1. Ca₂Pt₃Cu [R3̄m]: optB86b-vdW volume 18.1 Å³/atom
2. reidite (zirconium orthosilicate) [I4₁/a], +1.6% biaxial strain in the (001) plane: DFT-r2SCAN energy relative to the unstrained cell 7.615 meV/atom, mean in-plane stress, positive in tension 7.574 GPa
3. strontium tin oxide [R3̄c]: DFT-r2SCAN volume 13.3 Å³/atom; vs experiment: SrSnO3 (Pnma): volume 13.13 Å³/atom (diffraction)
4. RuIrAu₂ [I4̄m2]: DFT (LDA) elastic Debye temperature 255.7 K
5. ordered PbSe₀.₈Te₀.₂ [Immm]: DFT-PBEsol (remark: without LO-TO splitting) highest zone-center phonon frequency 141 cm-1
6. Ba2BiI [R-3m]: DFT-PBEsol elastic Debye temperature 136.4 K
7. zinc metasilicate [Amm2], on the lattice of ZnGeO3: GW (G₀W₀@r2SCAN) computed smallest direct gap 5.489 eV
8. PbH₄ [C2/c], at 8 GPa: MS2 computed band gap 0.00 eV
9. CaZn3O4 [P-43m]: r2SCANh computed band gap 2.80 eV
10. PdS₂Cl₆ [P1̄], at 2 GPa: HSE06+D3 lowest optical phonon at the zone centre (negative if imaginary) 58.83 cm⁻¹
11. Y₂Ti₃MnAl₄C₂ [Fmmm]: rMS-RPBEl (remark: not the ground state; doubtful: it includes the strain energy of another functional's geometry) formation energy -0.38 eV/atom
12. RbMgBiCl6 [P312]: DFT-PBEsol mean electron effective mass 1.21 m_e
13. Mg₇S₃Te₄ [Imm2]: DFT-PBEsol bulk modulus 42 GPa
14. TaMnFeSn [F-43m]: PET-OMat-S (machine-learned potential) (remark: without LO-TO splitting) highest zone-center phonon frequency 268 cm-1
15. Cd₄SSeTe₂ [Pmm2]: vdW-DF-C09 density of states within about 0.2 eV of the Fermi level 0.229 states/eV per atom
16. Ni₂AuSn [Cmcm]: MACE-MPA-0 (machine-learned potential) bulk modulus 144 GPa